{"compound": "HfZrO4", "space_group": "Pmmn", "system": "(100) surface, 5.4 Å film", "method": "HSE06@PBE", "electron affinity [eV]": 1.52}
{"compound": "ordered Sc0.5Al0.5N", "space_group": "P4/mmm, tetragonal", "system": "(110) face, film thickness 6.4 Å", "method": "HSE06", "calculated smallest direct gap [eV]": 2.377}
{"compound": "GaTe", "space_group": "R3m, rhombohedral", "system": "2D form, 1 ML", "method": "PET-OMat-S+D3(BJ) (machine-learned potential)", "cleavage energy [J/m²]": 0.31}
{"compound": "MgGeN2", "space_group": "P3m1, trigonal", "system": "Bi_Ge, -0.5% biaxial strain in the (0001) plane (indexed on the ordered cell), 1 in 9", "method": "HSE06", "remark": "doubtful", "calculated widest gap near the Fermi level [eV]": 0.407, "net spin moment of the cell [μB]": 0.997, "largest spin moment on one atom [μB]": 0.182, "experiment": "MgGeN2 (Pna21): band gap 4.28 eV (film, optical transmittance)"}